DFT results

Within rVV10, Sb2SSe2 (R3m) is found to have a lowest optical-branch frequency at the BZ center (negative for an imaginary mode) of 46.15 1/cm.

Within optPBE-vdW, the point defect Ta_{Sc} (14-fold site) in orthorhombic Mg₅Sc₃ (Cmmm) (substitution level 1/12) (remark: doubtful: it includes the strain energy of another functional's geometry) is found to have a substitutional energy of 1.5 eV.

The point defect Zr_{Sn}[0] (site 3 of 5) in rhombohedral ScZr₄Ni₅Sn₅ (R3m) (45 atoms per supercell) was studied in r2SCAN+rVV10 (remark: doubtful: the average over energy may be far from the value at the Fermi level itself, and can even change the other way), where its average DOS within approximately ±0.4 eV of the Fermi level equals 0.397 states/eV per atom.

monoclinic Mg₂ZnN₂ (C2/m) was studied in LDA, where its CBM effective mass equals 0.19 m_e.

Ge substituting for Si in a sheet of ScSiSe3 (1 in 8) was studied in SevenNet-l3i5+D3(BJ) (machine-learned potential), where its substitutional energy equals 0.5 eV.

ZrO2 (Pbcn) was studied in HSE, where its cell volume per atom equals 12 A^3/atom. Experimentally, ZrO2 (P21/c) has a volume of 11.70 Å³/atom (diffraction).

The (010) surface of MgMnZn6 (Amm2) (4.1 Å film) was studied in HSE, where its average DOS within approximately ±0.2 eV of the Fermi level equals 0.352 states/eV per atom and its maximum site-projected spin moment equals 4.210 Bohr magnetons.

orthorhombic Y₂PdCuAl₄ (Amm2) was studied in optPBE-vdW, where its average DOS within approximately ±0.4 eV of the Fermi level equals 0.363 states/eV per atom.

Within SG4, a trigonal In₂AlNAs₂(11-20) slab (P3m1) (slab thickness = 5.9 Å) is found to have an electron affinity χ of 4.4 eV.

The point defect Sc_{Ge} in tetragonal GeSe₂ (I-42d) (substitution level 1/10) was studied in revTPSS, where its net spin magnetic moment per cell equals 0.909 Bohr magnetons and its maximum site-projected spin moment equals 0.058 Bohr magnetons.

Within PBEsol+DMFT, TaCr5 (Cmmm) is found to have a calculated bandgap of 0.0 eV.

Pd substituting for Cd in Cu2CdSiS4 (Pmn21) (1 in 4) was studied in DD-RSH-CAM, where its calculated widest gap in the density of states around EF equals 1.715 eV and its calculated HOMO-LUMO energy gap ΔEHL equals 0.906 eV. In the lab, undoped Cu2CdSiS4 (orthorhombic, Pmn21) shows a band gap of 2.45 eV.

Within SCAN, orthorhombic SrAlGaS₄ (I222) (remark: doubtful) is found to have a harmonic mean of the directional hole effective masses of 0.892 m_e.

Ba2Mg17 (R-3m) was studied in AM05, where its average DOS within approximately ±0.4 eV of the Fermi level equals 0.512 states/eV per atom.

Within LDA, the point defect Zr_{Ti} in a sheet of TiCl₂ (substitution level 1/12) is found to have an IP of 4.5 eV.

Within GGA-PBEsol, a tetragonal YScRuAg(110) slab (P4mm) (slab thickness = 7.0 Å) is found to have a surface energy γ of 1.4 J/m^2.

Within r²SCAN, a monoclinic Fe₉Ge(010) slab (C2/m) (slab thickness = 4.0 Å) is found to have a nearest-neighbor distance averaged over all atoms of 2.426 Å, a z_max − z_min of the slab's atomic positions of 2.927 Å and a shortest interatomic distance of 2.405 Å.

Within r²SCAN, the point defect Rh_{Co}[0] in cubic RhCoAl₂ (Fm-3m) (32 atoms per supercell) is found to have an average outward displacement of the defect's nearest neighbors of 0.033 Å and a largest displacement magnitude among host-lattice atoms of 0.033 Å.

Within GGA-PBEsol, orthorhombic MgGe₂O₅ (Pbam) is found to have a formation enthalpy of -2.0 eV per atom.

The point defect Se_{Te} (next to 1 Ag and 2 In) in tetragonal AgIn₅Te₈ (P-42m) (substitution level 1/16) was studied in GW (G0W0 from r2SCAN), where its calculated widest gap in the density of states around EF equals 0.967 eV and its calculated HOMO-LUMO energy gap ΔEHL equals 0.967 eV. When undoped AgIn5Te8 (P-42m) is measured, the band gap is 1.11 eV (optical).

Within HSEsol+SOC, Cs3IrF6 (C2/m) is found to have a calculated smallest valence-to-conduction band gap at the same k-point of 3.965 eV.

Within GGA-PBEsol, tetragonal HfTiPd₂Cu₂Al₂ (P-4m2) is found to have a reflectance (589 nm) of 49.62 %, a refractive index at a wavelength of 589 nm of 2.841, an imaginary part of the refractive index at 589 nm of 2.794, a refractive index at a wavelength of 193 nm of 1.183 and an imaginary part of the refractive index at 193 nm of 2.301.

Within HSE, a hexagonal VIr₃(0001) slab (P6₃/mmc) (slab thickness = 6.5 Å) is found to have an average DOS within approximately ±0.2 eV of the Fermi level of 0.806 states/eV per atom.

Within r²SCAN, the point defect Mg_{Al} in B20 PtAl (25% Mg doping) is found to have a cell length a of 4.917 Å, an average of the 7 shortest interatomic distances from the doping site of 2.659 Å and a relative change in volume per atom of 2.341 %.

Zr2TiGa2 (P4/mbm) was studied in BEEF-vdW, where its average DOS within approximately ±0.2 eV of the Fermi level equals 0.869 states/eV per atom, its electron spin polarization in an energy window around EF equals -5.51 % and its maximum site-projected spin moment equals 0.877 Bohr magnetons.

Ga substituting for Hg in NiHgF6 (R-3) (1 in 4) was studied in RS-DDH, where its calculated widest gap in the density of states around EF equals 1.307 eV, its calculated HOMO-LUMO energy gap ΔEHL equals 0.000 eV, its net spin magnetic moment per cell equals 1 Bohr magnetons and its maximum site-projected spin moment equals 0.476 Bohr magnetons.

The point defect Ti_{Al}[0] in tetragonal TiMn₂Al (P4/mmm) (32 atoms per supercell) was studied in r²SCAN (remark: doubtful), where its average DOS within approximately ±0.4 eV of the Fermi level equals 0.638 states/eV per atom, its electron spin polarization in an energy window around EF equals -36.95 %, its net spin magnetic moment per cell equals 27.01 Bohr magnetons and its maximum site-projected spin moment equals 2.618 Bohr magnetons.

Within GGA-PBEsol, hexagonal LaRhGa (P-62m) is found to have a lowest optical-branch frequency at the BZ center (negative for an imaginary mode) of 70.94 1/cm.

a monoclinic Ca₂AuGe₂(010) slab (C2/m) (slab thickness = 8.9 Å) was studied in PET-MAD-S 1.6 (machine-learned potential), where its surface energy γ equals 1.0 J/m^2.

Within GGA-PBEsol, the point defect Vac_{O}[0] (site 1 of 2) in trigonal Ba₂LaFe₃O₉ (P-3m1) (vs. pure elements, 45 atoms/cell) is found to have an E_form of 2.4 eV.

Within r2SCAN+rVV10, hexagonal Hf₂MnO₃ (P-62c) (remark: doubtful) is found to have an electron spin polarization in an energy window around EF of 55.29 %.

a hexagonal Y₂TeSe(11-20) slab (P6₃/mmc) (slab thickness = 8.2 Å) was studied in HSE (remark: doubtful: it includes the strain energy of another functional's geometry), where its surface energy γ equals 0.9 J/m^2.